First-principles data

We ran PBEsol ΔSCF on r2SCAN+rVV10 geometries on a surface O atom (bonded to H and Si, and to Zn of the adsorbate; 0.1 Å above the adsorbate-free surface's top heavy atom) beside the adsorbed product of the step O-ZnCl* + H → O-Zn* + HCl (earlier: ZnCl2 binds at O-H and loses Cl as HCl) on α-cristobalite SiO2(101) with 4.9 single silanols per nm² (coverage 0.61 per nm²) (remark: its lab check passed, but had no case like this; the product may have lower forms) and found that its O 1s BE (vs. E_vac of the adsorbate-free surface, one-point calibration to experiment) is 539.42 eV and its ΔBE(O 1s) vs. the substrate peak is 1.48 eV. When cubic HfC (hafnium(IV) carbide) (Fm-3m, #225) is calculated with RPBE, the lattice parameter along the a axis is 4.681 angstrom. As measured, it has a = 4.64 Å (powder, X-ray diffraction). When the transition state for the oxidative addition reaction NiCl2 + SiHCl3 → NiH(SiCl3)Cl2 in the gas phase (on the triplet potential energy surface) is calculated with ωB97X-D3(BJ), the imaginary frequency magnitude is 291 cm⁻¹, the Hirshfeld partial charge summed over the first reactant's atoms is -0.17 e and the summed atomic spin populations Σρ_spin of the reactant 1 fragment is 1.32. We ran HSE06 on near-interface V_O in a Hf0.5Zr0.5O2/SiO2/Si(001) heterostructure (in a-Hf0.5Zr0.5O2, 1.7 Å from interface 2, the first SiO2–Hf0.5Zr0.5O2 interface, 3-fold Hf-coordinated site) (remark: one site in one model) and found that its net spin moment, q = +1 is 1 μ_B, its minimum Hf–Hf distance across the vacancy (q = +1) is 3.32 angstrom and its max. Hirshfeld spin per atom (Hf, q = +1) is 0.29 μ_B. We ran PW6B95-D3(BJ)//ωB97X-D3(BJ) on the protonolysis reaction Ti(CH3)Cl3(g) + HI(g) → TiCl3I(g) + CH4(g) (remark: the same calculation in ωB97M-V missed its lab check on activation energies) and found that its ΔH‡(298 K) relative to separated reactants on the singlet surface is 54.5 kJ/mol. When the (4 3 -1) free surface of WSi2 (tungsten silicide) (C11b, vicinal (110) surface, unreconstructed, edge termination with the second lowest PBEsol energy at intermediate chemical potentials midway between the pure elements, Si-rich by 1 atom per period relative to crystal and terraces, least-coordinated atom Si with 5 nearest neighbours) is calculated with LDA on rescaled PBEsol geometries (remark: not checked against measurements), the work function Φ is 4.82 eV. When the reaction Zr* + 4 F* + 2 Zn(C2H5)2(g) → Zr vacancy + ZrF2(C2H5)2(g) + 2 ZnF(C2H5)(g) at a top Zr atom (originally bonded to 6 F; already out on the surface, 6.4 Å from its lattice site) on fluorinated monoclinic ZrO2(-111) surface at a F coverage of 18.0 nm⁻² (restructured surface, 1.33 nm² supercell) is calculated with RPBE//r2SCAN+rVV10 (remark: r2SCAN+rVV10 missed its lab check on which materials etch; the surface has many rebuilt forms, and lower ones may exist; the surface is metastable, as it has a lower form), the overall reaction energy per removed atom is 3.43 eV. When fluorine substituting for oxygen in amorphous indium gallium zinc oxide (In:Ga:Zn = 2:1:3) is calculated with r2SCAN (remark: a learned potential made the glass; not checked against measurements; a lower hop is often missed; one hop doesn't show how mobile it is), the standard deviation over sites of the lowest single-hop barrier for F migration, charge +1 is 0.76 eV. When the recoil ejection of ZrF from the surface of fluorinated monoclinic ZrO2(-111) at a coverage of 18.0 F nm⁻² (single-trajectory MD, 15.45 eV recoil of the whole ZrF group along the outward surface normal, 3 Zr-O and 4 Zr-F bonds to the surface, Zr 1.80 Å below the highest atom, 1.33 nm² cell, 0 K, departing fragment including ligands taken along by the kicked atoms and excluding any that broke off) is calculated with r2SCAN molecular dynamics, the sum of the atomic-sphere magnetic moments of the departing fragment at 98.34 fs is 0.00 μ_B, the sum of the atomic-sphere magnetic moments of the departing fragment at 119.46 fs is 0.00 μ_B, the sum of the atomic-sphere magnetic moments of the departing fragment at 143.12 fs is 0.00 μ_B, the sum of the atomic-sphere magnetic moments of the departing fragment at 166.72 fs is 0.00 μ_B and the sum of the atomic-sphere magnetic moments of the departing fragment at 194.8 fs is 0.00 μ_B. When the Mg-vacancy pair (Mg(Ni)–V(Ni)) in fcc nickel (in the most stable geometry along its diffusion pathway) is calculated with PBEsol, the site-projected magnetic moment at the solute, μ_solute is 0.0 μ_B and the total magnetization change on defect formation is -2.3 μ_B. When the band of the Si-H stretch of SiH bonded to Ge and two Si (one mode per cell) beside the reacting site before the step AsH3(g) → AsH2* + H* (at two bonded surface atoms (bare Ge and bare Ge)) on otherwise H-terminated Si(110) (1.3 nm² per periodic cell) is calculated with PBEsol, the ω_harm is 2061 cm⁻¹. We ran HSE06 on r2SCAN geometries on an In atom (neighbours O at 2.05, 2.11, 2.16 and 2.19 Å; H at 1.88 Å; nearest metal In at 3.25 Å; 1.88 Å from the defect) at interstitial H (charge -1; as H on metal; nearest metals In at 1.9 Å, In at 2.7 Å, In at 2.9 Å, In at 3.1 Å and In at 3.2 Å) in amorphous form of In2O3 (remark: such values missed their lab check, which had only other elements; a learned potential made the glass; usually not the lowest form at this charge) and found that its ¹¹⁵In NMR quadrupolar coupling parameter C_Q is 201 MHz and its asymmetry ηQ of the quadrupole coupling tensor is 0.70. When the band of the antisymmetric W-C stretch of C bonded to O and W (one mode per cell) at the reacting site after the step W(CO)6 → W(CO)5* + CO* on Mo(110) with no preadsorbed species (1.1 nm² per periodic cell) is calculated with rev-vdW-DF2 (remark: such values missed their lab check in r2SCAN+rVV10; the product may have lower forms), the ω_harm is 402 cm⁻¹. When the first transition state in the aqueous cleavage of the Si-N bond of Si(OSi(OH)3)(OH)2-NHSiH3 (a cluster model of nitride with silica on it) by OH⁻ with N(CH3)4⁺ (3 further explicit waters, etchant at 1 mol/L, its parts already together, associative path; at this point: Si-O forms and H transfer) is calculated with B3LYP-D4/C-PCM, the length of the Si–N bond to the leaving group is 1.727 angstrom, the imaginary frequency magnitude is 465 cm⁻¹, the r(Si–O, forming) is 1.996 angstrom and the ∠(incoming group···central atom–leaving group) is 84 deg. We ran PBE0-D3(BJ)//ωB97X-D3(BJ) on the gas-phase dissociative ionization e⁻ + PMe2(tBu) → PMe(tBu) + CH3⁺ + 2 e⁻ (remark: not checked against measurements) and found that its thermochemical threshold Eth(0 K) is 13.02 eV. We ran r2SCAN+rVV10 on the reaction Ge-S + NH3 → Ge-NH2 + H-S of one molecule with one Ge-S bond in amorphous GeS2 (at one 2.21 Å bond picked as typical, with the attacked Ge bonded to 4 S, and the leaving S to 2 Ge at an angle of 99° to the bond) (remark: this method missed its lab check on reaction energies; a learned potential made the glass) and found that its ΔEr with respect to the isolated gas molecule and the empty glass host (exothermic if < 0) is 0.51 eV. When an O atom (bonded to 3 In; 3.63 Å from the defect) at interstitial H (charge -1; as a hydroxyl; nearest metals In at 2.5 Å, Ga at 2.6 Å, In at 2.6 Å, In at 2.7 Å and In at 3.3 Å) in amorphous In-Ga-O with In:Ga = 2:1 is calculated with r2SCAN (remark: not checked against measurements; a learned potential made the glass; metals trap two of the electrons, and in HSE06 such forms are almost never as stable as charge +1; without the cell's charged background, about 0.2 eV higher per unit of positive charge; with the core hole its sign may differ), the initial-state chemical shift of the O 1s binding energy from its mean in the defect-free film is -0.56 eV and the initial-state O 1s core-level binding energy shift relative to the same atom in the defect-free structure is 0.16 eV. When the reaction Si2H6(g) → SiH3* + SiH3* (dissociative adsorption; SiH3 goes to the Ga atom and SiH3 to the P atom) at the two atoms of one dimer (bare Ga and bare P) on clean GaP(001)-2×4 with mixed dimers (2.36 nm² cell) is calculated with HSE06-D3(BJ)//r2SCAN+rVV10 (remark: not checked against measurements), the E(pre-reaction complex) − E(surface) − E(gas-phase reactant) is -0.57 eV and the reaction energy referenced to the separated reactants, for the most favourable site found is -1.45 eV. When Al on Si's site next to interstitial O in 4H-SiC (P63mc) (in its lowest form at each charge) is calculated with DD-r2SCAN (remark: not checked against measurements), the (0/-1) CTL above the VBM is 1.58 eV, the pressure coefficient of ε(0/-1) − EV is 5 meV/GPa and the pressure coefficient of the energy separation from the (0/-1) level up to the CBM is -2 meV/GPa. When SiH3CH3 on TaSi2(10-12) with Si termination and an I precoverage of 6.5 per nm² (slab cell with a surface area of 1.53 nm²) is calculated with RPBE//rev-vdW-DF2 (remark: the same calculation in rev-vdW-DF2 missed its lab check on clean surfaces; the surface itself rearranges; an adsorbed state may be short-lived), the surface binding energy of the adsorbate, Eb (negative if bound) is 0.11 eV. When randomly placed Mo atoms on Ti sites in TiN (Fm-3m) (2.9 per 100 lattice sites, or 6% of the Ti sites, atoms at rest, averaged over directions) is calculated with LDA + Kubo-Greenwood on PBEsol geometries, the ρ0 is 18.0 micro-ohm cm and the concentration-normalised residual resistivity of the defects is 6.2 μΩ cm per % of sites. When an O atom (bonded to 4 Zn; 3.78 Å from the defect) at an O vacancy holding one H (charge +1; as H on metal; the missing O was bonded to 2 In and 2 Zn; nearest metals Zn at 1.9 Å, In at 2.2 Å, In at 2.4 Å, Zn at 2.7 Å and Zn at 3.6 Å) in amorphous In-Zn-O with In:Zn = 1:5 is calculated with r2SCAN (remark: such values missed their lab check; a learned potential made the glass), the oxygen-17 quadrupolar coupling C_Q is 2.71 MHz and the asymmetry ηQ of the quadrupole coupling tensor is 0.18. When Hf in solid solution in cubic TiC (titanium(IV) carbide) (Fm-3m, #225) (chemical potentials bounded by the elemental phases or spontaneous vacancy formation, competing compounds not considered) is calculated with r2SCAN (remark: this method missed its lab check; this route is in doubt), the activation energy for Ti-vacancy-mediated diffusion at equilibrium under Ti-rich conditions, referenced to the most stable site is 10.93 eV and the activation energy for Ti-vacancy-mediated diffusion at equilibrium under C-rich conditions, referenced to the most stable site is 10.13 eV. We ran HISS on C on N's site near the interface of pseudomorphic Al0.25Ga0.75N on GaN(0001) (3.6 Å into the Al0.25Ga0.75N from interface 1, the Ga face, (0001), of GaN against Al0.25Ga0.75N) (remark: one site in one model; shallow levels aren't counted) and found that its q(EF = E_VBM), GaN is 1 e and its stable charge state at the CBM of GaN is -1 e. When the polar Pca2₁ phase of HfO2 with 6.25 cat.% Gd and compensating vacancies on 1.56% of O sites (Hf30Gd2O63 SQS (one configuration), (111) film strained biaxially by +1%, collective polarization reversal, anions crossing the cation planes, Pbcm-mediated) is calculated with LDA (remark: not checked against measurements), the polarisation switching barrier is 164.7 meV per formula unit, the ΔE between final and initial polarization states, E_final − E_initial, with dopants kept on their original sites is 0.3 meV per formula unit and the Psp (half the switching charge along c) is 67.9 μC/cm². We ran harmonic transition-state theory on rev-vdW-DF2 on the reaction RhF6* → RhF5* + F* on Si-terminated MnP-type RhSi(011) (axes b < a < c) precovered with 3.8 N(CH3)2 per nm² (slab cell with a surface area of 1.58 nm²) (remark: this method missed its lab check on clean surfaces' barriers; the layer rearranges into a higher form than its reference, and a lower one may exist; any barrier to entering the layer is left out; may be too fast, as any rise to the separated fragments isn't counted) and found that its log10 of the reactive sticking coefficient at 300 °C, neglecting site blocking by the layer is 0.0. When an As dangling bond (backed by one As, one Ga and one In) with added SH near the interface of Al2O3 on As-terminated In0.5Ga0.5As(001) (1.3 Å into the In0.5Ga0.5As from interface 2, the lower As-terminated (001) face of In0.5Ga0.5As against Al2O3) is calculated with HISS (remark: one site in one model; the defect moves or rebonds away from this site; the site was built around H, so may be tight; a lower structure may be missing; the passivant also bonds to other atoms; a nearby site is lower; a lower state of another sort isn't counted; not checked against measurements), the SH dissociation energy to the free SH radical, Fermi level at the valence-band edge of In0.5Ga0.5As is 2.02 eV. When amorphous Ru36Al54N10 (melt-quenched) is calculated with PBEsol (remark: a learned potential made the glass), the mass-to-volume ratio m/V is 6.32 g/cm³. When Fe on Si's site in zinc-blende SiGe (F-43m) (an ordered alloy, charge -2, spin 2, about Td symmetry, nucleus: Ge with 4 Si at 2.40 Å, 8.21 Å from the atom with the most spin, mean of 24 alike) is calculated with DD-PBE0 on HSE06 geometries, the net spin within the atom's Voronoi cell is -0.003 electrons. We ran HSE06 ΔSCF on r2SCAN+rVV10 geometries on an O atom (bonded to C, and to Hf of the surface; accepting an H bond from O) of intact adsorbed HCHO on amorphous HfO2 with 6.7 OH per nm² (coverage 0.84 per nm²) (remark: its lab check passed, but had no case like this; one small patch, and a learned potential made the glass; at best metastable, as a reacted form is lower; a bond of the surface opens) and found that its O 1s BE (vs. E_vac of the adsorbate-free surface, one-point calibration to experiment) is 536.09 eV and its ΔBE(O 1s) vs. the substrate peak is 1.74 eV. When Pca2₁ HfO2 with Ca on 3.12% and W on 3.12% of the cation sites (stress-free, one Hf30CaWO64 SQS, monodomain, 1 = long axis, 3 = polarization direction with fluorite as the nonpolar reference) is calculated with r2SCAN+rVV10 (remark: not checked against measurements), the piezoelectric strain coefficient d33 is -2.1 pm/V, the piezoelectric strain coefficient d31 is -3.7 pm/V, the piezoelectric strain coefficient d32 is -1.7 pm/V, the piezoelectric strain coefficient d15 is -2.8 pm/V, the piezoelectric strain coefficient d24 is 6.8 pm/V and the film piezoelectric modulus d33,f under substrate clamping, along c is -3.68 pm/V. We ran RPBE//rev-vdW-DF2 on the reaction Ru(cymene)(chd)* + O* → Ru(cyclo[C(CH(CH3)2)CHCHC(CH2)CHCH])(chd)* + OH* on Ru(0001) precovered with 7.5 O per nm² (1.59 nm² cell, chd: 1,3-cyclohexadiene, cymene: p-cymene) (remark: includes a transfer of charge that depends on the cell, and is probably overstated) and found that its activation energy relative to the separately adsorbed reactants is 2.06 eV.